DFT results

Within DFT (PBEsol), orthorhombic NaH₆PO₆ (space group P2₁2₁2₁) (at 5 GPa) is found to have a V/N of 8.2 Å^3/atom. Experiment gives NaH6PO6 (P212121) at ambient pressure a volume of 9.77 Å³/atom (diffraction). Within DFT (LDA), tetragonal MnPd₅As (space group P4/mmm) (↑↑ spin arrangement) is found to have a V/N of 14.8 Å^3/atom. Within r²SCAN+D3(BJ), rhombohedral Au₆Al (space group R-3) (at 20 GPa) is found to have a V/N of 15.4 Å^3/atom. SrAg2S2 (space group I41/amd) (+0.75% uniaxial strain along [100]) was studied in DFT (r2SCAN), where its V/N equals 24.0 Å^3/atom. Within DFT (r2SCAN), rhombohedral MgZnSe₂ (space group R3m) ((10-10)-plane biaxial strain: +0.8%) is found to have a V/N of 24.7 Å^3/atom. Within PET-OMAD-S (machine-learned potential), tetragonal Pb₄SbAsBr₂ (space group I-4m2) is found to have a V/N of 31.3 Å^3/atom. orthorhombic MnFe₅CoNi (space group Immm) ((001)-plane biaxial strain: +3%) was studied in DFT (PBEsol), where its V/N equals 11.2 Å^3/atom. rhombohedral Ta₈Co₃NiAl₁₂ (space group R-3m) (at 2.5 GPa) was studied in DFT (r2SCAN), where its V/N equals 14.4 Å^3/atom. Within HSE06+D3(BJ), triclinic C₁₈H₁₂Br₄ (space group P-1) (at 8 GPa) is found to have a V/N of 9.3 Å^3/atom. orthorhombic ZrAu₃ (space group Pmmn) was studied in r²SCAN+SOC, where its V/N equals 18.1 Å^3/atom. Li (space group I4/mmm) was studied in CHGNet 0.3.0 (machine-learned potential) (remark: doubtful), where its V/N equals 20.6 Å^3/atom. Experiment gives Li (Im-3m) a volume of 21.63 Å³/atom (293 K, diffraction). Within MACE-MPA-0 (machine-learned potential), tetragonal In₂TeS (space group P4/mmm) is found to have a V/N of 27.6 Å^3/atom. Within r²SCAN+SOC, cubic Ti₆PdIn (space group Pm-3) (at 1.5 GPa) is found to have a V/N of 16.7 Å^3/atom. rhombohedral MnCr₂GeS₆ (space group R3) (ordered R3 structure with 100% unlike-atom pairs) was studied in DFT (r2SCAN), where its V/N equals 17.9 Å^3/atom. Within vdW-DF3-opt2, tetragonal VZnGa₂ (space group I-4m2) is found to have a V/N of 14.3 Å^3/atom. MoCo3Si4 (space group R3) (-3% biaxial strain in the (10-10) plane) was studied in MACE-MPA-0 (machine-learned potential), where its V/N equals 11.4 Å^3/atom.